Computed values

crystal  symmetry  system  expt.  theory  remark  volume [Å³/atom]
wurtzite AlSb  -  -1.5% isotropic strain within the (0001) plane  unstrained AlSb (F-43m): volume 28.86 Å³/atom (diffraction)  DFT (PBEsol)  -  28.7
CoPd  P3m1, #156  treated as non-magnetic  -  DFT (PBE)  -  13.0
Mn2CoNi  P2/m, #10  -  -  DFT (PBEsol)  -  10.2
CoNiSi4  P4/mmm, #123  +0.5% isotropic strain within the (001) plane  -  DFT (PBE)  -  13.1
glaserite K3NaS2O8  -  -  volume 14.59 Å³/atom (diffraction)  DFT (PBEsol)  -  14.5
Ge3SnO8  P2/m  -  -  SevenNet-0 (machine-learned potential)  -  10.4
ZrW3TiC5  R3m, #160  +2.4% isotropic strain within the (0001) plane  -  SevenNet-0 (machine-learned potential)  -  11.0
Si3C  R3m, #160  -  -  DFT (PBEsol)  doubtful: the k-mesh, or the interpolation on it, may be too coarse  14.1